DFT results

formula  space group  case  theory  volume [Å³/atom]  expt.
Si<sub>2</sub>GeSn  P3m1, #156  +1% biaxial strain in the (0001) plane  DFT (PBE)  25  -
Zn<sub>4</sub>As<sub>2</sub>Se  P-6m2, #187  -  MACE-MPA-0 (machine-learned potential)  25  -
titanium oxide TiO<sub>2</sub>  P3<sub>2</sub>21, #154  -  rigid-ion Morse (force field)  19  TiO2 (P42/mnm): volume = 10.40 Å³/atom (diffraction)
Ti<sub>4</sub>WC<sub>2</sub>N<sub>3</sub>  R3m, #160  -  DFT-LDA  9  -
YCu  Pm-3m  -  DFT (PBE)  21  -
intermetallic Co<sub>3</sub>Pt<sub>2</sub>Ni<sub>3</sub>  P-4m2, #115  -2% biaxial strain in the (001) plane  CHGNet 0.3.0 (machine-learned potential)  12  -
copper cadmium tin oxide Cu<sub>2</sub>CdSnO<sub>4</sub>  P-3m1, #164  -0.5% biaxial strain in the (10-10) plane  MACE-MPA-0 (machine-learned potential)  15  -
hcp Ru  -  +2% biaxial strain in the (0001) plane  DFT-LDA  14  unstrained Ru (P63/mmc): volume = 13.55 Å³/atom (diffraction)
intermetallic CoAgGa<sub>2</sub>  Amm2, #38  -  MACE-MPA-0 (machine-learned potential)  17  -
Ti2Mo2CN3  P3m1  -  DFT (PBE)  10  -
Li2SbNbO6  R-3  -  WC  11  -
vanadium tungsten carbide V<sub>3</sub>WC<sub>4</sub>  Pm-3m, #221  -  DFT (PBE)  9  -
tungsten molybdenum oxide WMoO<sub>6</sub>  Pmm2, #25  +1% biaxial strain in the (010) plane  PET-OMat-S (machine-learned potential)  15  -
intermetallic NiPtAu<sub>2</sub>  P-6m2, #187  -  DFT (PBE)  16  -
BiTi<sub>2</sub>SbO<sub>6</sub>  Cm, #8  -  vdW-DF  14  -
Ag  Fm-3m  -  DFT (PBE)  18  volume = 16.87 Å³/atom (diffraction)